Computed values

PBE0@PBE predicts that a (111) slab of antifluorite lithium selenide [Fm-3m] (slab thickness = 6.9 Å) has a theoretical band gap of 4.73 eV.

GGA-PBEsol gives the (010) surface of TaNbO5 [Cm] (3.8 Å film) a theoretical band gap of 2.78 eV.

LDA gives PbO (lead(II) oxide) [Pmn2_1] a theoretical band gap of 1.64 eV. As measured, PbO (α-PbO litharge, tetragonal, P4/nmm) has a band gap of 1.92 eV.

GGA-PBEsol predicts that a (100) slab of HfTiO4 (hafnium titanate) [C2/m] (slab thickness = 15.1 Å) has a theoretical band gap of 2.19 eV. As measured, HfTiO4 (orthorhombic, Pbcn) has an optical gap of 3.42 eV (film, annealed, indirect allowed transition, XPS Hf:Ti 0.38:0.62, optical absorption).

GGA-PBE predicts that LaRu3SiSb [P-6m2] has a theoretical band gap of 0.00 eV.

r²SCAN gives a (110) slab of SrCu2N2 [P2/m] (slab thickness = 7.5 Å) a theoretical band gap of 0.00 eV.

rev-vdW-DF2 predicts that AsI3 (arsenic triiodide) [R-3] has a theoretical band gap of 1.96 eV. Measurements on it find a band gap of 2.31 eV (90 K, indirect, optical absorption).

GGA-PBEsol gives a (0001) slab of MoSnSi [P3_212] (slab thickness = 11.7 Å) a theoretical band gap of 0.00 eV.

GGA-PBEsol predicts that GeSn2SiO8 [P2/m] has a theoretical band gap of 1.46 eV.

PBE0 gives a (110) slab of half-Heusler ScNiSb (slab thickness = 19.2 Å) a theoretical band gap of 1.03 eV. As measured, bulk ScNiSb (F-43m) has a band gap of 0.38 eV (Arrhenius fit of resistivity).

GFN1-xTB (tight binding) gives Ag5Cl3Br2 [Immm] a theoretical band gap of 1.70 eV.

MS2 gives Sc3Al [Pm-3m] a theoretical band gap of 0.00 eV.

LDA gives PtSTe [P6_3mc] a theoretical band gap of 0.00 eV.

revPBE gives a (111) slab of K2MoCl6 (potassium hexachloromolybdate(IV)) [Fm-3m] (slab thickness = 16.8 Å) a theoretical band gap of 0.00 eV.

r²SCAN gives Cs2LiSbCl6 [P4/mmm] a theoretical band gap of 1.15 eV.

rev-vdW-DF2 predicts that a 2D form of 3R-tungsten disulfide [R3m] (4-layer) has a theoretical band gap of 1.12 eV. As measured, WS2 (R3m) has an optical gap of 2.0 eV (nanostructure, 1 layer, 295 K, photoluminescence).

LDA predicts that a 2D form of SnPtS2Se2 [C2/m] (3-layer) has a theoretical band gap of 0.31 eV.

HSE06@PBE predicts that a 2D form of Sn4Se5S3 [Cm] (1 layer thick) has a theoretical band gap of 1.53 eV.

vdW-DF-C09 gives a sheet of SnSSe [Cm] (1 layer) a theoretical band gap of 0.84 eV. Measurements on SnSSe (alloy, P-3m1) find a band gap of 1.59 eV (nanostructure, diffuse reflectance).

GGA-PBE gives the (11-20) surface of In4NP3 [R3m] (6.1 Å film) a theoretical band gap of 0.60 eV.

HSE06@PBE predicts that a sheet of Hf2ZrSSe5 [Cm] (2 layers) has a theoretical band gap of 1.42 eV.

PBE0@PBE predicts that Cd4HgTe5 [I-4] has a theoretical band gap of 1.77 eV. Experimentally, Cd4HgTe5 (alloy, F-43m) has a band gap of 1.05 eV (300 K, optical transmission).

GLLB-SC gives GeBiSbTe4 [R3m] a theoretical band gap of 0.72 eV. In the lab, GeBiSbTe4 (trigonal, R-3m) shows a band gap of 0.2 eV.

HSE06@PBE predicts that Tl2AlInSe4 [I-42m] has a theoretical band gap of 1.15 eV.

HSE06@PBE predicts that GeSiO4 [P21212] has a theoretical band gap of 4.78 eV.

HSE06 predicts that Bi4SeTe5 [P2/m] has a theoretical band gap of 0.55 eV.

r²SCAN gives β-sodium disulfide [P6_3/mmc] a theoretical band gap of 1.65 eV.

HSE06@PBE gives KRbY2Cd2As4 [Cm] a theoretical band gap of 1.38 eV.

PBE0@PBE gives WMoS2Se2 [Cm] a theoretical band gap of 1.84 eV. In the lab, WMoS2Se2 (alloy, P63/mmc) shows an optical gap of 1.74 eV (nanostructure, UV-Vis absorbance).

LDA predicts that a 2D form of SnPtS4 [P2/m] (2-layer) has a theoretical band gap of 1.14 eV.

LDA gives a film, in (110) orientation, of IrAl (about 11 Å thick, with platinum in place of the outermost aluminum) a theoretical band gap of 0.00 eV.

r²SCAN gives Li3Sc [Pm-3m] a theoretical band gap of 0.00 eV.